optB88-vdW run on CdSnP2 chalcopyrite finished: calculated energy gap between occupied and unoccupied states = 0.145 eV
rVV10 run on HfTeSe4 (space group C2/m, No. 12), two-dimensional (2D) nanosheet, 1 layer finished: energy of cleavage = 0.38 J m⁻²
DFT-LDA run on Sc7Co2S2 (space group Imm2) finished: density of states N(E) averaged over approximately E_F ± 0.4 eV = 0.868 states/eV per atom
DFT (PBEsol) run on ScNbBi (space group Fmmm, No. 69) finished: volume = 21.6 Å3/atom
HSE06 hybrid DFT run on ordered Hg0.2Zn0.8S0.8Se0.2 (space group Imm2, No. 44), (100)-oriented surface, 7.8 Å film finished: calculated E_g^dir = 2.488 eV
HSE06 hybrid DFT run on monoclinic wolframite ScNbO4, (110)-oriented surface, 11.0 Å film finished: calculated band gap = 4.48 eV; vs experimental value: bulk ScNbO4 (monoclinic wolframite-type, P2/c): band gap 4.8 eV (powder, UV-vis diffuse reflectance)
DFT (PBEsol) run on ordered In0.875Ga0.125As0.125Sb0.875 (space group P1, No. 1), V_In^× defect (site 1 of 7), 48-atom cell (remark: doubtful: the moment doesn't fit the electron count, so bands are partly filled on this k-mesh) finished: net spin magnetization integrated over the cell = 0.673 μB, maximum atom-resolved spin moment = 0.056 μB
optPBE-vdW run on ordered Zr3Al0.5Ga0.5Se (space group Amm2, No. 38) finished: calculated band gap = 0.00 eV
DFT-LDA run on Mg2Rh3In (space group Cmmm, No. 65), (100)-oriented surface, 11.0 Å film (remark: doubtful: it includes the strain energy of another functional's geometry) finished: specific surface energy = 1.88 J m⁻²
vdW-DF-C09 run on pyrochlore La2Sn2O7, Cu_Sn defect, 1 in 8 (remark: doubtful: it includes the strain energy of another functional's geometry) finished: energy of substitution = 5.64 eV
DFT (PBEsol) run on CdZn2S2Se (space group R3m, No. 160), (11-20)-oriented surface, 3.9 Å film finished: calculated band gap = 2.59 eV
r2SCAN meta-GGA run on Pt2AuCuPd4 (space group I4/mmm, No. 139) finished: volume = 15.0 Å3/atom
SevenNet-0 (machine-learned potential) run on Ca2CdSb2 (space group Pnma, No. 62), (010)-oriented surface, 9.2 Å film finished: specific surface energy = 0.58 J m⁻²
r2SCAN meta-GGA run on Ga7P3As4 (space group R3), Se substituting for As (site 2 of 2), 1 in 8 (remark: doubtful) finished: energy of substitution = 0.79 eV
DFT-LDA run on AlGaPbBr6 (space group R3) (remark: doubtful: it includes the strain energy of another functional's geometry) finished: ΔE_mix vs. R3 Ga2PbBr6 and R3 Al2PbBr6 = -15.66 meV atom⁻¹
PET-OMAD-S (machine-learned potential) run on LaAlGe2 (space group Cmcm, No. 63) finished: formation energy = -0.50 eV atom⁻¹
DFT (PBEsol) run on M'-LuTaO4 (space group P2/c, No. 13), Cd_Lu defect, 1 in 4 finished: net spin magnetization integrated over the cell = 0.995 μB, maximum atom-resolved spin moment = 0.121 μB
PBEsol+D3(BJ) run on ordered Cd0.6Zn0.4S0.4Se0.6 (space group R3m, No. 160), (11-20)-oriented surface, 6.1 Å film (remark: doubtful: it includes the strain energy of another functional's geometry) finished: specific surface energy = 0.65 J m⁻²
SOGGA11 run on Nb6PtGe (space group Pm-3, No. 200), Nb_Pt^× defect, 32-atom cell finished: density of states N(E) averaged over approximately E_F ± 0.4 eV = 1.054 states/eV per atom
DFT-LDA run on Ag2Sn (space group P-62m, No. 189), V_Ag^× defect (13-fold site), 27-atom cell finished: density of states N(E) averaged over approximately E_F ± 0.4 eV = 0.322 states/eV per atom
DFT-LDA run on TiSTe (space group P2/m) finished: volume = 21.4 Å3/atom
rMS-RPBEl run on RbK2OsO4 (space group I-4m2, No. 119) finished: calculated band gap = 0.00 eV
DFT (PBEsol) run on MgZrNi2 (space group Fm-3m, No. 225), (110)-oriented surface, 8.7 Å film finished: density of states N(E) averaged over approximately E_F ± 0.2 eV = 0.716 states/eV per atom
MS1 run on NbPtAu (space group Cmcm, No. 63), (001)-oriented surface, 11.6 Å film finished: work function Φ = 4.88 eV
HSE06 hybrid DFT run on TiRhPtPd (space group P-1, No. 2) finished: density of states N(E) averaged over approximately E_F ± 0.4 eV = 0.514 states/eV per atom
DFT (PBEsol) run on La2Cu4Zn3In (space group P-4m2, No. 115), V_Cu^× defect (site 2 of 3), 30-atom cell, from the pure elements finished: formation energy = 0.44 eV
r2SCAN meta-GGA run on Ba2InReO6 (space group Fm-3m, No. 225), Cd_In defect, 1 in 4 (remark: doubtful: it includes the strain energy of another functional's geometry) finished: energy of substitution = 0.76 eV
DFT (PBEsol) run on HfMn2Pt9 (space group P4/mmm, No. 123), V_Mn^× defect, 24-atom cell finished: density of states N(E) averaged over approximately E_F ± 0.4 eV = 0.774 states/eV per atom, spin polarization around the Fermi energy = 23.42 %, net spin magnetization integrated over the cell = 11.75 μB, maximum atom-resolved spin moment = 3.828 μB
r2SCAN meta-GGA run on YSc4Hf (space group Amm2), Ti substituting for Y, 1 in 6 finished: density of states N(E) averaged over approximately E_F ± 0.4 eV = 1.440 states/eV per atom
MS-B86bl run on InAl3As2Sb2 (space group P3m1), (11-20) surface, 4.2 Å film finished: conduction band minimum below the vacuum level = 3.56 eV
SG4 run on Pb3SeTe2 (space group Pmmn, No. 59), (010)-oriented surface, 6.4 Å film (remark: doubtful: it includes the strain energy of another functional's geometry) finished: specific surface energy = 0.14 J m⁻²
HSE06 hybrid DFT run on InGa3AsPSb2 (space group I212121) finished: ΔE_mix vs. P-4m2 InGa3P2Sb2 and P-4m2 InGa3As2Sb2 = 0.052 meV atom⁻¹